Calculated properties

| compound | symmetry | system | method | remark | result | measured |
|---|---|---|---|---|---|---|
| PtSTe | P3m1 | As_Te, site fraction 1/9 | PBE+D3(BJ) | - | electronic density of states near the Fermi level (within about 0.4 eV) 0.241 states/eV per atom | - |
| Pt3S2Se4 | C2/m | neutral S interstitial, 27-atom cell, from the pure elements | GGA-PBEsol | - | E_f 2.73 eV | - |
| tantalum(V) nitride (Ta3N5) | Cmcm | - | RPBE | doubtful: it includes the strain energy of another functional's geometry | E_form -0.89 eV per atom | formation enthalpy = -849.8 kJ/mol (powder, high-temperature oxide melt drop solution calorimetry) |
| ScInN2 | R-3m | (10-10) surface plane, 5.6 Å slab | r²SCAN+D3(BJ) | - | specific surface energy 3.04 J/m^2 | - |
| In3GaSe2S2 | R3m | neutral In_Ga, (0001) biaxial strain ε = +2.4% (indexed on the ordered crystal's axes), 32 atoms per cell, elemental reference states | LDA | doubtful: it includes the strain energy of another functional's geometry | E_f -0.27 eV | - |
| LaPd2Sb2 | P4/nmm | (100) surface, 9.4 Å film | GGA-PBE | doubtful: the average over energy may be far from the value at the Fermi level itself, and can even change the other way | electronic density of states near the Fermi level (within about 0.2 eV) 0.534 states/eV per atom | - |
| BN | P-6m2 | sheet, 1 layer | AM05 | - | ionization energy 5.94 eV | - |
| BaSrLiReO6 | F-43m | - | LDA | - | elastic Debye temperature θD 433.2 K | - |
| Al2PAs | R3m | (11-20) surface plane, 13.9 Å slab | GGA-PBE | - | computed lowest direct bandgap 1.297 eV | - |
| In5P4As | I-4m2 | (100) surface, 4.2 Å film | r²SCAN | - | ionization energy 5.50 eV | - |
| Sc4InN5 | R-3m | - | LDA | doubtful: it includes the strain energy of another functional's geometry | E_form -1.83 eV per atom | - |
| In3Ga5Te3Se5 | P3m1 | neutral In_Ga (site 2 of 5), simulation box of 48 atoms | PBE+D3(BJ) | - | mean outward relaxation of the nearest neighbours around the defect 0.142 Å; maximum host-atom displacement Δr_max 0.150 Å | - |